* CsSrBr$_{3}$ (cesium strontium bromide) (No. 62): r²SCAN+D3(BJ) calculated smallest direct gap 5.214 eV
* Al$_{2}$AsSb (No. 115), -1% biaxial strain in the (001) plane: HSE calculated smallest direct gap 1.397 eV
* NaAg$_{2}$PS$_{4}$ (No. 121): HSE06@PBE calculated smallest direct gap 3.248 eV
* NbSeI$_{2}$, two-dimensional structure, +2.4% biaxial strain in its plane: HSE calculated smallest direct gap 1.533 eV
* fluorite-type strontium chloride, +0.75% shear strain between [110] and [001]: HSE06@PBE calculated smallest direct gap 6.814 eV; vs measured: unstrained SrCl2 (Fm-3m): band gap 7.5 eV (Cl K and L2)
* WMoS$_{4}$ (No. 160): r²SCAN+rVV10 calculated smallest direct gap 1.683 eV; vs measured: Mo0.5W0.5S2 (alloy, P63/mmc): smallest direct gap 1.86 eV (300 K, A exciton transition energy, exciton binding not added)
* AlB$_{5}$N$_{6}$ (No. 8), at 16 GPa: GGA-PBEsol calculated smallest direct gap 5.521 eV
* InGaZnO$_{4}$ (IGZO) (No. 160): PBE0 calculated smallest direct gap 3.846 eV; vs measured: InGaZnO4 (R-3m): band gap 3.27 eV (powder, optical gap)
* MgLaScO$_{4}$ (No. 107): LAK calculated smallest direct gap 3.504 eV
* As$_{4}$P$_{3}$Cl$_{3}$ (No. 7), +0.75% biaxial strain in the (001) plane: HSE06@PBE calculated smallest direct gap 1.251 eV
* ordered BeZnSe₀.₅S₀.₅Te (P3m1): optB88-vdW+U calculated smallest direct gap 1.109 eV
* AgHZnP$_{2}$O$_{7}$ (No. 2): HSE06@PBE calculated smallest direct gap 4.571 eV
* GaIn$_{3}$N$_{4}$ (No. 156): HSEsol calculated smallest direct gap 0.788 eV
* Ga3AlO6 (R3): r²SCAN calculated smallest direct gap 3.859 eV; vs measured: Al0.5Ga1.5O3 (alloy, monoclinic beta, C2/m): band gap 5.15 eV (film, XPS energy loss onset)
* Y3NbO7 (Cmmm): GGA-PBEsol calculated smallest direct gap 2.805 eV
* In$_{4}$AlP$_{5}$ (No. 160): HSEsol calculated smallest direct gap 1.482 eV; vs measured: Al0.2In0.8P (P63mc): band gap 1.8 eV (nanostructure, 300 K, broad cathodoluminescence peak assigned to the shell)